Computed values

1. SrPdP6 (C2/m): GLLB-SC (remark: doubtful) directionally averaged hole effective mass (harmonic mean) 0.280 mₑ
2. Cs2CeI6 (P-3m1): DFT (r2SCAN) (remark: doubtful) directionally averaged hole effective mass (harmonic mean) 1.043 mₑ
3. GeSi5 (C222), +3% biaxial strain in the (001) plane: DFT (r2SCAN) (remark: doubtful: the gap is so narrow that the bands may be inverted) directionally averaged hole effective mass (harmonic mean) 0.204 mₑ
4. Sr2GeO2Te2 (C2/m): DFT (r2SCAN) directionally averaged hole effective mass (harmonic mean) 0.380 mₑ
5. CFC-13 (Cmc2_1), at 3 GPa: r2SCAN+D3(BJ) (remark: doubtful) directionally averaged hole effective mass (harmonic mean) 4.075 mₑ
6. C7H7NO2Se4 (P21/c): PBEsol+D3(BJ) directionally averaged hole effective mass (harmonic mean) 2.558 mₑ
7. chalcopyrite CdSnP2 (I-42d), +3.6% shear strain between [110] and [001]: DFT (LDA) (remark: doubtful: the gap is so narrow that the bands may be inverted) directionally averaged hole effective mass (harmonic mean) 0.069 mₑ
8. CaGe4O9 (C2), -1% biaxial strain in the (010) plane: DFT (r2SCAN) (remark: doubtful) directionally averaged hole effective mass (harmonic mean) 4.048 mₑ
9. C4H10N4O2 (P-1), at 4 GPa: TASK (remark: doubtful) directionally averaged hole effective mass (harmonic mean) 6.913 mₑ
10. MgGeZn4O6 (P3): DFT (r2SCAN) (remark: doubtful) directionally averaged hole effective mass (harmonic mean) 3.219 mₑ
11. zirconium trisulfide (Cmcm), at 3 GPa: r2SCAN+D3(BJ) (remark: doubtful) directionally averaged hole effective mass (harmonic mean) 1.568 mₑ; vs measured: ZrS3 (P21/m) at ambient pressure: hole mass = 0.49 m_e (along a, nano-ARPES)
12. LaFCl2 (R3m), at 2 GPa: HSE06+D3 directionally averaged hole effective mass (harmonic mean) 0.945 mₑ